Simulation summary

HfMoSe5 (space group I4mm), at 1 GPa by PBEsol -> atomic volume 38.6 A^3/atom
HfGeSiN4 (space group Cm), +1.2% biaxial strain in the (001) plane by PBE -> atomic volume 11.5 A^3/atom
1T-hafnium ditelluride (space group P-3m1) by LDA -> atomic volume 27.7 A^3/atom
4H-SiC (space group P63mc), at 15 GPa by MACE-MPA-0 (machine-learned potential) -> atomic volume 9.9 A^3/atom; vs measured: SiC (24-layer polytype, R3m) at ambient pressure: volume = 10.37 Å³/atom (diffraction)
Eu2Pt2NiC6 (space group Cmmm) by PBE+U -> atomic volume 12.1 A^3/atom
LuYAl2O6 (space group R32), at 6 GPa by MS2 -> atomic volume 9.7 A^3/atom
graphite (carbon) (space group P6_3/mmc) by r2SCAN+rVV10 -> atomic volume 8.7 A^3/atom; vs measured: volume = 8.82 Å³/atom (diffraction)
Au3Ag2Cu2Al2 (space group P3m1) by EAM (force field) -> atomic volume 16.1 A^3/atom
GaAl2BAs4 (space group Cm), at 2 GPa by PBE -> atomic volume 20.9 A^3/atom
SnSiO4 (space group C2) by PBE -> atomic volume 18.7 A^3/atom
WC-type niobium nitride (space group P-6m2), -0.75% biaxial strain in the (11-20) plane by SevenNet-l3i5 (machine-learned potential) -> atomic volume 11.0 A^3/atom; vs measured: unstrained NbN (P-6m2): volume = 10.44 Å³/atom (diffraction)
zinc germanium nitride (ZnGeN2) (space group P2_1/c) by PBEsol -> atomic volume 11.9 A^3/atom; vs measured: ZnGeN2 (Pna21): volume = 11.40 Å³/atom (diffraction)